{"compound": "tetragonal ScKF₄", "space_group": "P4/mmm, no. 123", "method": "rev-vdW-DF2", "volume per atom [Å³/atom]": 13.6, "lab value": "ScKF4 (C2/m): volume = 16.71 Å³/atom (293 K, diffraction)"}
{"compound": "trigonal YCu₂P₂", "space_group": "P3̄m1, no. 164", "method": "TPSS", "D(E) averaged from about 0.2 eV below to about 0.2 eV above EF [states/eV per atom]": 0.476}
{"compound": "monoclinic ScInCl₄Br₂", "space_group": "C2, no. 5", "method": "HSE06+D3", "mean interatomic distance between scandium and its 6 nearest neighbouring atoms [Å]": 2.550, "mean interatomic distance between indium and its 6 nearest neighbouring atoms [Å]": 2.581}
{"compound": "BaCu2GeS4", "space_group": "P3121", "system": "+1.6% biaxial strain in the (0001) plane, other dimensions held", "method": "HSE", "calculated lowest direct band-gap energy E_dir [eV]": 2.300, "lab value": "unstrained BaCu2GeS4 (P3121): band gap = 2.47 eV (powder)"}
{"compound": "tetragonal beryllium oxide (BeO)", "space_group": "I4/m, no. 87", "system": "biaxially strained by +4.5% in the (001) plane, cell otherwise fixed", "method": "HSE06+BSE", "binding energy of the lowest zero-momentum exciton [eV]": 0.744, "energy of the lowest optically active exciton [eV]": 6.910, "BSE refractive index at 589 nm": 1.705, "lab value": "unstrained BeO (hexagonal, P63mc): refractive index = 1.719 (293 K); unstrained BeO (wurtzite, P63mc): exciton binding energy = 175 meV"}
{"compound": "monoclinic Co₅Ir", "space_group": "C2/m, no. 12", "method": "GGA-PBEsol", "volume per atom [Å³/atom]": 11.1}
{"compound": "cubic Sc₆Ga₂O", "space_group": "Fm3̄m, no. 225", "method": "r²SCAN", "calculated density [g/cm³]": 4.229, "mean NN distance [Å]": 2.377, "cell parameter a [Å]": 8.741, "mean bond length between the Ga site and its 12 nearest neighbours [Å]": 3.090}
{"compound": "orthorhombic CaNiCu", "space_group": "Imma, no. 74", "method": "AM05", "remark": "doubtful: it includes the strain energy of another functional's geometry", "formation energy from the elements [eV/atom]": -0.11}
{"compound": "tetragonal Rb₂AuCl", "space_group": "P4/mmm, no. 123", "method": "WC", "lowest ω_opt(Γ) (< 0 if imaginary) [cm⁻¹]": 52.84}
{"compound": "hexagonal LaGeAl", "space_group": "P6̄m2, no. 187", "method": "vdW-DF3-opt1", "D(E) averaged from about 0.2 eV below to about 0.2 eV above EF [states/eV per atom]": 0.217, "mean carrier speed at the Fermi energy [10⁵ m/s]": 3.864}
{"compound": "rhombohedral LaIrH₆", "space_group": "R3̄m, no. 166", "system": "biaxially strained by +1.2% in the (112̄0) plane", "method": "GGA-PBEsol", "static dielectric constant κ": 29.4}
{"compound": "Sr2SbBr", "space_group": "P4/mmm", "method": "GGA-PBEsol", "volume per atom [Å³/atom]": 34.5}
{"compound": "monoclinic Ga₂S₂Se", "space_group": "Cc, no. 9", "method": "GGA-PBEsol", "remark": "without LO-TO splitting", "highest optical phonon frequency at Γ [cm⁻¹]": 386}
{"compound": "Cs2Na3LiBiAs", "space_group": "Pm", "method": "r²SCAN", "remark": "doubtful: two programs disagree under PBEsol; without LO-TO splitting", "highest optical phonon frequency at Γ [cm⁻¹]": 278}
{"compound": "tetragonal ordered Ge₀.₇₅Si₀.₂₅", "space_group": "P4̄m2, no. 115", "method": "PBEsol on HSE06 bands + SOC", "remark": "doubtful", "directionally averaged electron mobility at 300 K [cm²/(V s)]": 15540, "electron mobility (∥ c, 300 K) [cm²/(V s)]": 18220, "μe along the stress axis at 300 K [cm²/(V s)]": 18220, "300 K hole mobility μp, avg. over crystal directions [cm²/(V s)]": 1684, "out-of-plane (c-axis) hole mobility at 300 K [cm²/(V s)]": 1723, "μh along the stress axis at 300 K [cm²/(V s)]": 1723, "lab value": "Ge0.75Si0.25 (alloy, Fd-3m): electron mobility = 370 cm²/(V s) (2.9e+16 carriers per cm³)"}
{"compound": "monoclinic CaAuO₂", "space_group": "C2/m, no. 12", "method": "PBEsol on HSE06 bands + SOC", "directionally averaged electron mobility at 300 K [cm²/(V s)]": 65.77}
{"compound": "rhombohedral RhAl₃S₆", "space_group": "R3̄, no. 148", "system": "+1.6% strain applied along the [0001] axis", "method": "GGA-PBEsol", "calculated lowest direct band-gap energy E_dir [eV]": 1.046}
{"compound": "Heusler NbRu₂Ga", "space_group": "Fm3̄m, no. 225", "method": "r²SCAN", "D(E) averaged from about 0.4 eV below to about 0.4 eV above EF [states/eV per atom]": 0.090}
{"compound": "Be2SSe", "space_group": "P-4m2", "system": "+2% biaxial strain in the (100) plane", "method": "r²SCAN", "unit-cell edge length c [Å]": 5.118, "calculated density [g/cm³]": 3.284, "mean NN distance [Å]": 2.171, "shortest Se–neighbor distance in the first coordination shell [Å]": 2.224, "maximum first-shell Se–neighbour separation r_max [Å]": 2.249, "lattice strain perpendicular to the (100) planes [%]": -0.841}
{"compound": "rhombohedral Al₅P₃BiSb", "space_group": "R3m, no. 160", "system": "under +3.6% shear between [11̄00] and [0001]", "method": "HISS", "remark": "doubtful", "calculated energy gap [eV]": 0.43}
{"compound": "orthorhombic NbCoPd", "space_group": "Imm2, no. 44", "method": "AM05", "D(E) averaged from about 0.2 eV below to about 0.2 eV above EF [states/eV per atom]": 0.723, "mean carrier speed at the Fermi energy [10⁵ m/s]": 2.913}
{"compound": "BaLaS2F", "space_group": "P4/nmm", "system": "+1% biaxial strain in the (100) plane", "method": "HSE", "unit-cell edge length c [Å]": 14.84, "calculated density [g/cm³]": 4.510, "mean NN distance [Å]": 2.696, "shortest La–neighbor distance in the first coordination shell [Å]": 2.599, "maximum first-shell La–neighbour separation r_max [Å]": 2.599, "lattice strain perpendicular to the (100) planes [%]": -0.660}
{"compound": "tetragonal HfZr₂Cu", "space_group": "P4/mmm, no. 123", "system": "biaxially strained by +1.6% in the (001) plane", "method": "PET-OMat-S (machine-learned potential)", "volume per atom [Å³/atom]": 20.3}
{"compound": "Pb2HgZnS4", "space_group": "P3m1", "method": "HISS", "volume per atom [Å³/atom]": 27.9}